{"formula": "Al3GaO6", "sg": "R-3", "xc": "hybrid DFT (HSE06)", "calculated smallest direct gap [eV]": 6.882, "measured": "Al3GaO6 (alloy, R-3c): band gap 7.88 eV (film, XPS energy-loss onset)"}
{"formula": "lutetium oxyfluoride (LuOF)", "sg": "R-3m", "case": "(0001) surface, slab thickness = 12.4 Å", "xc": "PBEsol+D3(BJ)", "ionization energy [eV]": 6.5}
{"formula": "MoW", "sg": "Cmmm", "case": "(010) surface, slab thickness = 6.7 Å", "xc": "PW91", "remark": "doubtful", "density of states within about 0.2 eV of the Fermi level [states/eV per atom]": 0.874}
{"formula": "karrooite (magnesium dititanate)", "case": "(001) surface, slab thickness = 15.2 Å", "xc": "MACE-MPA-0 (machine-learned potential)", "surface energy [J/m²]": 1.1}